According to HSE, CdHgZn3S5 (R3m) has a theoretical smallest direct gap of 1.851 eV. At the GGA-PBEsol level, the (111) surface of SrH2 (strontium hydride) (Fm-3m) (16.9 Å slab) shows a theoretical smallest direct gap of 2.563 eV. At the HSE06+D3(BJ) level, SnGeSb4Te8 (Cm) (remark: doubtful: the step to a band edge, which was taken from another method's bands, may not hold here) shows a theoretical smallest direct gap of 0.308 eV. At the GGA-PBEsol level, the (100) surface of ordered Sn0.25Si0.75 (P2/m) (H-passivated thin film, t = 5.7 Å) shows a theoretical smallest direct gap of 1.253 eV. According to PBE+D3, BiSbSeTe2 (R3m) has a theoretical smallest direct gap of 0.227 eV. At the PBE0@PBE level, the (11-20) surface of wurtzite tin carbide (H-passivated thin film, t = 3.5 Å) shows a theoretical smallest direct gap of 5.683 eV. At the HSE level, a freestanding sheet of SnGeS2Se2 (Pm) (3L) shows a theoretical smallest direct gap of 0.689 eV. At the PBE0@PBE level, a sheet of PbSnBr4 (C2/m) (1 layer) shows a theoretical smallest direct gap of 4.230 eV. According to HSE03, the (010) surface of GeSi2N4 (P21/m) (5.9 Å slab) has a theoretical smallest direct gap of 2.611 eV. At the WC level, a film with its surfaces parallel to the (010) planes of LaYO3 (lanthanum yttrium oxide) (film thickness ~8 Å, plane indexed on the ordered lattice, Lu replacing the outermost La atoms) shows a theoretical smallest direct gap of 3.160 eV. According to HSE06@PBE, CaSO4 (calcium sulphate) (F-43m) has a theoretical smallest direct gap of 6.639 eV. According to GGA-PBEsol, the (11-20) surface of 2H-ScCuO2 (P63/mmc) (8.0 Å slab) has a theoretical smallest direct gap of 2.154 eV. Experiment gives bulk ScCuO2 (3-layer polytype, R-3m) an optical gap of 3.88 eV (powder, UV-vis absorption spectra). According to DFT-LDA, the (11-20) surface of LiGaSe2 (LGSe) (R3m) (8.1 Å slab) has a theoretical smallest direct gap of 1.201 eV. Measurements on bulk LiGaSe2 (Pna21) find a band gap of 3.34 eV (single crystal, 298 K). According to optB88-vdW, In3Se2S (Cm) has a theoretical smallest direct gap of 0.439 eV. According to GGA-PBE, the (11-20) surface of ordered GaAs0.5Sb0.5 (P3m1) (4.2 Å slab) has a theoretical smallest direct gap of 1.545 eV. Measurements on bulk GaAs0.5Sb0.5 (alloy, F-43m) find a band gap of 0.81 eV. At the WC level, Li3Cl2I (I4/mmm) shows a theoretical smallest direct gap of 4.795 eV. At the GLLB-SC level, a film with its surfaces parallel to the (001) planes of Al2Si2O7 (around 9 Å in thickness, indices relative to the ordered structure's axes) shows a theoretical smallest direct gap of 8.896 eV. At the PBE0@PBE level, ordered Ca2Si0.5Ge0.5 (P4/mmm) shows a theoretical smallest direct gap of 1.738 eV. According to HSE, the (11-20) surface of CdHgSTe (P3m1) (6.6 Å film) has a theoretical smallest direct gap of 2.156 eV. According to r²SCAN, anticotunnite caesium selenide has a theoretical smallest direct gap of 2.418 eV. At the DFT-LDA level, a freestanding sheet of HfS2 (hafnium disulphide) (P63/mmc) (4L) (remark: doubtful: the gap is so narrow that the bands may be crossed or inverted) shows a theoretical smallest direct gap of 0.814 eV. At the GGA-PBEsol level, the (11-20) surface of Be3ZnS2Se2 (R3m) (3.6 Å slab) shows a theoretical smallest direct gap of 3.751 eV. At the HSE level, the (11-20) surface of CdHgS2 (P3m1) (8.3 Å film) shows a theoretical smallest direct gap of 2.325 eV. According to HSE06@PBE, KNaSe (F-43m) has a theoretical smallest direct gap of 2.964 eV.